Computed values

Task: estimate the DFT (r2SCAN) result for orthorhombic NiAuIn (Imma) (uniaxial [010] strain of +3%).
Answer: unit cell dimension a 5.509 Å, unit-cell edge length b 6.839 Å, c lattice constant 5.885 Å, ρ 11.10 g/cm3, mean NN distance 2.643 Å and shortest Ni–X distance (X in the first shell) 2.643 Å

Task: estimate the r²SCAN+D3(BJ) result for orthorhombic Sc$_3$VO$_4$Br$_4$ (Fmm2) (under an applied pressure of 3 GPa).
Answer: unit cell dimension a 6.971 Å, unit-cell edge length b 7.709 Å, c lattice constant 16.37 Å, ρ 4.300 g/cm3, mean NN distance 2.198 Å and shortest V–X distance (X in the first shell) 1.971 Å

Task: estimate the DFT (r2SCAN) result for orthorhombic ordered W$_{0.75}$Mo$_{0.25}$C (Pmm2).
Answer: unit cell dimension a 2.912 Å, unit-cell edge length b 5.663 Å, c lattice constant 5.043 Å, ρ 13.89 g/cm3 and mean NN distance 2.195 Å

In experiments on CuAlCOCl4 (P-1), a = 6.875, b = 7.009, c = 8.736 Å (single crystal, 298 K, single-crystal X-ray diffraction, on the paper's own axes).
Task: estimate the r²SCAN+D3(BJ) result for triclinic CuAlCOCl$_4$ (P$\bar{1}$) (uniaxial [100] strain of +0.5%).
Answer: unit cell dimension a 6.724 Å, unit-cell edge length b 6.905 Å, c lattice constant 8.484 Å, ρ 2.354 g/cm3, mean NN distance 1.848 Å and shortest Cu–X distance (X in the first shell) 1.802 Å

In the lab, MgSe (P63mc) shows a = 4.145, c = 6.723 Å (hexagonal). In the lab, MgSe (rock salt, Fm-3m) shows a density of 4.2 g/cm³.
Q: What does hybrid DFT (HSE06) give for wurtzite MgSe (P63mc)?
A: The unit cell dimension a is 4.229 Å, the c lattice constant is 6.813 Å, the ρ is 3.251 g/cm3, the mean NN distance is 2.577 Å, the shortest Mg–X distance (X in the first shell) is 2.577 Å and the longest Mg bond length in the first coordination shell is 2.583 Å.

Task: estimate the DFT (PBEsol) result for Al3AsTe2 (C2/m).
Answer: unit cell dimension a 6.822 Å, unit-cell edge length b 12.02 Å, c lattice constant 3.938 Å, ρ 5.166 g/cm3, mean NN distance 2.712 Å and mean As–neighbor distance (6 nearest neighbors) 2.677 Å

Q: What does DFT (r2SCAN) give for orthorhombic ordered Sn$_{0.3}$Si$_{0.7}$ (Imm2)?
A: The unit cell dimension a is 4.047 Å, the unit-cell edge length b is 4.091 Å, the c lattice constant is 29.07 Å, the ρ is 3.812 g/cm3 and the mean NN distance is 2.465 Å.

Q: What does DFT (r2SCAN) give for tetragonal WCo$_3$Al$_2$ (P4/mmm) (ε$_{biax}$ = -1.5% in the (001) plane)?
A: The unit cell dimension a is 2.699 Å, the c lattice constant is 9.495 Å, the ρ is 9.952 g/cm3, the mean NN distance is 2.449 Å, the shortest Co–X distance (X in the first shell) is 2.411 Å and the longest Co bond length in the first coordination shell is 2.969 Å.